In the lab, NiS2 (Pa-3) shows a = 5.676 Å (135 K, diffraction). With r²SCAN+rVV10, we obtain for vaesite (NiS2) an a of 5.669 Å.
In experiments on V2C (Pbcn), a = 4.567, b = 5.744, c = 5.026 Å (diffraction, on the paper's own axes). With r²SCAN+rVV10, we obtain for V2C in Pbcn, No. 60 an a of 4.502 Å, a cell parameter along the b axis of 5.729 Å and a lattice constant c of 4.993 Å.
Experimentally, NaClO3 (P213) has a = 6.568 Å (298 K). Calculations on cubic NaClO3 with DFT (LDA) yield an a of 6.375 Å.
When Ag8SiS6 (Pna21) is measured, a = 15.024, b = 7.428, c = 10.533 Å (diffraction, on the paper's own axes). Calculations on orthorhombic Ag8SiS6 with DFT-r2SCAN (remark: it relaxed far from the starting structure) yield an a of 15.084 Å, a cell parameter along the b axis of 7.463 Å and a lattice constant c of 10.571 Å.
As measured, FeSi2 (Cmce) has a = 9.877, b = 7.814, c = 7.83 Å (beta, orthorhombic, Cmce setting, powder XRD, on the paper's own axes). With BEEF-vdW, we obtain for FeSi2 in Cmce an a of 9.853 Å, a cell parameter along the b axis of 7.764 Å and a lattice constant c of 7.812 Å.
With PBE0, we obtain for TlAsSe2 in P21/c (remark: it relaxed far from the starting structure) an a of 6.461 Å, a cell parameter along the b axis of 24.163 Å, a lattice constant c of 12.956 Å and an interaxial angle β of 103.77 °.
In experiments on Zn2PN3 (Cmc21), a = 9.378, b = 5.477, c = 4.924 Å (powder X-ray diffraction, on the paper's own axes). With BEEF-vdW, we obtain for Zn2PN3 in Cmc21, No. 36 an a of 9.433 Å, a cell parameter along the b axis of 5.518 Å and a lattice constant c of 4.993 Å.
When MnCO3 (R-3c) is measured, a = 4.74, c = 15.54 Å (rhodochrosite). Calculations on rhodochrosite (MnCO3) in R-3c, No. 167 with LAK yield an a of 4.796 Å and a lattice constant c of 15.697 Å.